DFT results

Within r2SCAN+rVV10, LuInSe2 (space group R-3m, No. 166) is found to have a volume of 26.9 Å³/atom.

Measurements on AgGaSe2 (I-42d) find a volume of 24.26 Å³/atom (diffraction). Within r²SCAN, chalcopyrite AgGaSe2 is found to have a volume of 24.9 Å³/atom.